Computed values

[PBEsol] HP3-silicon(IV) sulfide: heat of formation = -0.7 eV atom⁻¹ [measured: SiS2 (Ibam): formation enthalpy = -250 kJ/mol (298 K, thermochemical tables)]
[SevenNet-0 (machine-learned potential)] Nb2CSn MAX phase (space group P63/mmc), As substituting for Sn, 1 in 8: substitution energy E_sub = -0.5 eV
[PBEsol] trigonal Al1 Ga2 N1 P2 (space group P3m1), (11-20) surface plane, 3.6 Å film: theoretical band gap = 2.2 eV
[PBEsol] CuAl3 (space group P-3m1), (10-10) surface, 4.8 Å film: theoretical band gap = 0.0 eV
[SevenNet-l3i5 (machine-learned potential)] rhombohedral sodium yttrium sulfide (NaYS2) (space group R-3m), (11-20) surface plane, 7.9 Å film: surface energy σ = 0.8 J/m2
[LDA] Sn4SSe2Te (space group Pmmm): theoretical band gap = 0.0 eV
[PET-MAD-S 1.6 (machine-learned potential)] InPb4Te5 (space group I4/mmm), (100) surface, 4.5 Å film: surface energy σ = 0.2 J/m2
[LDA] orthorhombic Bi2 Ca1 (space group Cmcm), (001) surface plane, 4.5 Å film: workfunction = 4.2 eV
[PBEsol] monoclinic Ge2 N4 Si1 (space group P21/m), (010) surface plane, 7.6 Å film: surface energy σ = 2.4 J/m2
[r2SCAN] Ge2 H1 Si2, nanosheet, with F for the outermost H: ⟨dNN⟩ = 2.128 angstrom, separation of the outermost nuclei along the surface normal = 13.86 angstrom, distance from a substituted site to the nearest host atom in the film = 1.747 angstrom
[HSE06@PBE] orthorhombic germanium(IV) selenide (GeSe2) (space group Fdd2), (100) surface plane, 12.7 Å film: theoretical band gap = 1.8 eV [measured: bulk GeSe2 (amorphous): optical gap = 2.25 eV]
[PET-OMat-S+D3(BJ) (machine-learned potential)] monoclinic S2 Se2 Si1 Sn1 (space group Pm): bulk modulus B = 36 GPa